Simulation summary

At the AM05 level, ZnCdO2 [P3m1, #156] shows an average volume per atom of 14.0 Å3/atom.

According to PBE+U, CoK4Si2O7 [P-1, #2] has an average volume per atom of 17.7 Å3/atom.

At the r²SCAN level, hafnium carbide (HfC) [P63/mmc, #194] (at 10 GPa) shows a density of electronic states g(E) within roughly 0.2 eV on either side of the Fermi level of 0.196 states/eV per atom.

According to PBEsol, MoW2Si6 [C2/m, #12] (-1.5% isotropic strain within the (001) plane) has a density of electronic states g(E) within roughly 0.2 eV on either side of the Fermi level of 0.089 states/eV per atom.

According to PW91, Ga2InN3 [Cm, #8] (-1% strain applied along the [010] axis) has a ΔE vs. the undeformed cell of 0.857 meV atom⁻¹ and a σ (uniaxial, tension positive) of -2.040 GPa.

At the PBEsol level, Pb7Ge3Sn4 [R3m, #160] (at 1.5 GPa) shows an average volume per atom of 33.9 Å3/atom.

At the PBE level, MoWO4 [P2/c, #13] shows a density of electronic states g(E) within roughly 0.4 eV on either side of the Fermi level of 0.360 states/eV per atom.

At the HSE06@PBE level, CdCl2 [R-3m] (+1.5% shear strain between [1-100] and [0001]) shows a theoretical electronic band gap of 4.75 eV. When unstrained CdCl2 (R-3m) is measured, the band gap is 6.4 eV (single crystal, near-normal-incidence reflectance).